Simulation summary

1. Rb2N2O3Se2S (Pm): AM05 V/N 25 Å³ per atom
2. manganese antimonide (P63/mmc): DFT (PBEsol) V/N 19 Å³ per atom; vs expt.: volume 21.26 Å³/atom (diffraction)
3. SnCu3 (P63/mmc): DFT (PBEsol) V/N 14 Å³ per atom; vs expt.: SnCu3 (Cmcm): volume 14.29 Å³/atom (293 K, diffraction)
4. poitevinite (H2CuSO5): PBE+D3(BJ) V/N 10 Å³ per atom; vs expt.: volume 9.69 Å³/atom (100 K, diffraction)
5. ordered Cs0.5Rb0.5TlBi2O4 (C2): MACE-MPA-0 (machine-learned potential) V/N 26 Å³ per atom
6. ordered Ge0.25Si0.75 (Pmn21): DFT (PBE) V/N 21 Å³ per atom
7. Ti (P6/mmm): DFT (PBE) V/N 17 Å³ per atom; vs expt.: Ti (P63/mmc): volume 17.66 Å³/atom (diffraction)
8. GaAgAsBr (Cc): SevenNet-0 (machine-learned potential) V/N 28 Å³ per atom
9. Sb4Se3SI4 (Pm): PBE+D3(BJ) V/N 30 Å³ per atom
10. ordered Hf0.75Zr0.25S2 (P2/m): DFT-LDA V/N 21 Å³ per atom
11. CaF2-type cobalt disilicide: DFT (PBEsol) V/N 12 Å³ per atom; vs expt.: volume 12.87 Å³/atom (diffraction)
12. AlScInYN4 (Cm): SevenNet-0 (machine-learned potential) V/N 15 Å³ per atom
13. Cd2ZnSb2P4 (P-42m): SevenNet-0 (machine-learned potential) V/N 26 Å³ per atom
14. ordered Cd0.5Hg0.5S (Cm): PET-OMat-S (machine-learned potential) V/N 27 Å³ per atom
15. bismuth oxytelluride (I4/mmm): DFT (PBE) V/N 21 Å³ per atom
16. ordered Hf0.5Zr0.5O2 (I41/a): WC V/N 11 Å³ per atom
17. Ag2Ni3Sn2 (Cm): DFT (PBEsol) V/N 16 Å³ per atom
18. AlScYN3 (P3m1): PET-MAD-S 1.6 (machine-learned potential) V/N 11 Å³ per atom
19. CuAu-ordered GaAlAs2 (P-4m2): DFT (PBE) V/N 24 Å³ per atom
20. NiFe4 (I4/m): PET-OMat-S (machine-learned potential) V/N 12 Å³ per atom
21. Al2SnO5 (Cmcm): MACE-MPA-0 (machine-learned potential) V/N 11 Å³ per atom
22. LaSi2TaO8 (I-4m2): DFT (PBEsol) V/N 12 Å³ per atom
23. cadmium titanate (R3c): DFT (PBEsol) V/N 11 Å³ per atom; vs expt.: CdTiO3 (Pna21): volume 11.03 Å³/atom (diffraction)
24. NbTaO5 (P2/m): PET-OMat-S (machine-learned potential) V/N 18 Å³ per atom